DFT results

At the DFT-r2SCAN level, Si4 Ti3 Zr2(20-1) surface (P21/c) shows a γ_surf of 2.27 J/m².

When Cu3Au (Pm-3m) is measured, the volume is 13.08 Å³/atom (diffraction). At the DFT-r2SCAN level, L12 Cu3Au shows a volume per atom of 13.1 Å^3/atom.

According to RPBE, WC-type RuB(11-21) surface has a ΔE_ads(CO) at the RPBE level of -1.674 eV.

According to r²SCAN+rVV10, Dy4 In1 Se3 (I4/mmm) (remark: 4f moments left out) has a total magnetic moment per atom of 0.00 μ_B/atom.